- NpBr3 (P6_3/m, hexagonal): LDA+U volume per atom 28.2 Å3/atom; vs measured: volume 29.73 Å³/atom (diffraction)
- Al4Si2SeS (Aem2, orthorhombic): r2SCAN meta-GGA volume per atom 22.5 Å3/atom
- TlGaSTe (P3m1, trigonal), ε_biax = +2% in the (0001) plane: rev-vdW-DF2 volume per atom 29.9 Å3/atom
- In5AlP5Sb (Pmm2, orthorhombic), +1% strain applied along the [100] axis: MACE-MPA-0 (machine-learned potential) volume per atom 27.0 Å3/atom
- AgCu8 (C2/m, monoclinic): MACE-MPA-0 (machine-learned potential) volume per atom 12.7 Å3/atom
- delta-GaSe (P63mc), +2.4% uniaxial strain along [1-100]: HSE06+D3 volume per atom 25.3 Å3/atom; vs measured: unstrained GaSe (P63mc): volume 24.41 Å³/atom (diffraction)
- C2H4S2 (Pna2_1, orthorhombic), at 3 gigapascals: r2SCAN+D3(BJ) volume per atom 11.2 Å3/atom
- C18H16N2O4 (P-1, triclinic), ε_biax = -2% in the (100) plane: HSE06+D3 volume per atom 9.4 Å3/atom; vs measured: unstrained C18H16N2O4 (P-1): volume 9.92 Å³/atom (293 K, diffraction)
- C4N5Te3 (P-1, triclinic): HSE06+D3(BJ) volume per atom 15.7 Å3/atom
- HfZr2CrN4 (C2): DFT (PBEsol) volume per atom 11.0 Å3/atom
- SrAg2Te2 (C2/c, monoclinic): SevenNet-l3i5 (machine-learned potential) volume per atom 31.5 Å3/atom
- TaWS5 (C2/c, monoclinic), at 4.5 gigapascals: mBEEF volume per atom 20.4 Å3/atom